Computed values

orthorhombic ordered Ta0.5Nb0.5As0.5P0.5 [Imm2]
functional: DFT (PBEsol)
lattice constant a: 3.345 Å
unit cell dimension b: 3.405 Å
cell length c: 11.44 Å
calculated density: 9.680 g/cc
mean nearest-neighbour distance: 2.538 Å
distance from niobium to the closest atom in its first coordination shell: 2.510 Å

tetragonal Cu2LuSi2 [I4/mmm]
functional: PET-MAD-S 1.6 (machine-learned potential)
volume: 15.0 Å³ per atom

monoclinic SnPbBr2I2 [Pm], (001) biaxial strain, ε = +2.4%
functional: rev-vdW-DF2
calculated bandgap: 1.67 eV

La5Pb3 [P63/mcm], +1.2% biaxial strain in the (0001) plane
functional: PET-MAD-S 1.6 (machine-learned potential)
strain-induced change in total energy: 1.995 meV/atom
average in-plane normal stress (+ tensile, − compressive): 0.733 GPa

hexagonal ordered CuIn0.5Ga0.5O2 [P-6m2], uniaxially strained by +1.5% along [0001], zero transverse strain
functional: r²SCAN+D4
strain-induced change in total energy: 3.643 meV/atom
σ (uniaxial, tension positive): 6.313 GPa

orthorhombic ScGeSbTe4 [Cmme], (001) biaxial strain, ε = -0.8%
functional: DFT (PBE)
volume: 30.4 Å³ per atom

Ni5CuSn6 [P-3m1]
functional: DFT (PBEsol)
elastic tensor component C33: 182.1 GPa
elastic tensor component C44: 80.87 GPa

2H-SiC [P63mc], -1% uniaxial strain along [0001]
functional: DFT (PBE)
lowest zone-center optical phonon frequency (negative if imaginary): 256.8 cm-1
mean electronic dielectric constant ε∞: 7.047
experimental value: unstrained SiC (2H, P63mc): electronic permittivity 6.84 (along c)

trigonal ordered Cd0.5Zn0.5S0.5Se0.5 [P3m1], (0001) biaxial strain, ε = +2.4%
functional: DFT (PBE)
strain-induced change in total energy: 7.864 meV/atom
average in-plane normal stress (+ tensile, − compressive): 2.227 GPa

HfZrSn2S8 [Pm], +2% biaxial strain in the (001) plane, other dimensions held
functional: vdW-DF-cx
calculated bandgap: 0.78 eV

cubic PtHfSi [F-43m]
functional: rev-vdW-DF2
volume: 18.7 Å³ per atom
experimental value: PtHfSi (Pnma): volume 15.91 Å³/atom (diffraction)

rhombohedral BiHg2Cl [R3m]
functional: PET-OMat-S (machine-learned potential)
lowest zone-center optical phonon frequency (negative if imaginary): -40.59 cm-1

CuAu-type PtNi
functional: DFT (PBEsol)
remark: doubtful
bulk modulus B: 249 GPa

monoclinic Ti3Zr4N7 [C2/m], (001)-plane biaxial strain: +2%, cell clamped out of plane
functional: MACE-MPA-0 (machine-learned potential)
strain-induced change in total energy: 15.22 meV/atom
average in-plane normal stress (+ tensile, − compressive): 10.52 GPa

Ge6S5Se [P2/m]
functional: SevenNet-0 (machine-learned potential)
bulk modulus B: 41 GPa

hexagonal antimony [P63/mmc]
functional: PBE+D3(BJ)
volume: 26.2 Å³ per atom
experimental value: volume 25.11 Å³/atom (diffraction)

tetragonal SnCdSb2 [I-42d], (001) biaxial strain, ε = +1.5%
functional: r2SCAN meta-GGA
strain-induced change in total energy: 2.536 meV/atom
average in-plane normal stress (+ tensile, − compressive): 0.804 GPa

sphalerite zinc telluride, (001) biaxial strain, ε = +3%
functional: bond-order (force field)
strain-induced change in total energy: 8.867 meV/atom
average in-plane normal stress (+ tensile, − compressive): 1.606 GPa

orthorhombic ordered Ge0.5Sn0.5O2 [Cmmm]
functional: DFT (PBEsol)
enthalpy of formation: -1.74 eV/atom

monoclinic Ti2HfPb3O9 [Pm]
functional: MACE-MPA-0 (machine-learned potential)
Hill shear modulus: 28.56 GPa
E_Hill: 73.76 GPa
ν_VRH: 0.291
longitudinal wave velocity of the polycrystalline aggregate: 3.481 km/s
S-wave velocity of the polycrystalline material: 1.889 km/s
Debye temperature ΘD from the average sound velocity: 258.0 K

GaTe, sheet, +1% uniaxial strain in its plane, at right angles to a shortest lattice vector
functional: HSE06 hybrid DFT
calculated smallest valence-to-conduction band gap at the same k-point: 2.668 eV

orthorhombic Rh4Nb2TaTi [Amm2]
functional: r2SCAN meta-GGA
D(E) averaged from about 0.2 eV below to about 0.2 eV above EF: 0.427 states/eV per atom

tetragonal ordered CdSe0.5Te0.5 [P-4m2], (001)-plane biaxial strain: -2.4%, cell clamped out of plane
functional: DFT (PBEsol)
remark: without LO-TO splitting
highest optical phonon frequency at Γ: 185 cm-1

CdI2-type hafnium diselenide, (0001)-plane biaxial strain: -4.5%, cell clamped out of plane
functional: MACE-MPA-0+D3(BJ) (machine-learned potential)
strain-induced change in total energy: 44.03 meV/atom
average in-plane normal stress (+ tensile, − compressive): -7.433 GPa

cubic FeCo [Pm-3m]
functional: DFT (PBE)
remark: without LO-TO splitting
highest optical phonon frequency at Γ: 260 cm-1

rhombohedral Hf4C3N [R-3m]
functional: r2SCAN meta-GGA
D(E) averaged from about 0.2 eV below to about 0.2 eV above EF: 0.141 states/eV per atom

orthorhombic GeWO5 [Amm2]
functional: MACE-MPA-0 (machine-learned potential)
remark: without LO-TO splitting
highest optical phonon frequency at Γ: 819 cm-1

Cu2GaAlO4 [P-3m1], +1% uniaxial strain along [0001]
functional: DFT (PBEsol)
strain-induced change in total energy: 1.465 meV/atom
σ (uniaxial, tension positive): 4.713 GPa

cubic ordered GaSb0.25As0.75 [P-43m]
functional: GFN1-xTB (tight binding)
volume: 25.3 Å³ per atom

rhombohedral AuPO2 [R-3m]
functional: PET-OMat-S (machine-learned potential)
lowest zone-center optical phonon frequency (negative if imaginary): -330.1 cm-1

murdochite-type Ni6MnO8 [Fm-3m], -1% uniaxial strain along [110]
functional: DFT (PBE)
remark: not the ground state
calculated density: 6.028 g/cc
mean nearest-neighbour distance: 2.009 Å
distance from nickel to the closest atom in its first coordination shell: 2.090 Å
first-shell Ni bond distance (max.): 2.116 Å
average strain perpendicular to the loading direction: 0.347 %

monoclinic ordered Ta0.2Nb0.8N [Cm], uniaxial strain ∥ [001]: -2%
functional: PET-MAD-S 1.6 (machine-learned potential)
volume: 10.8 Å³ per atom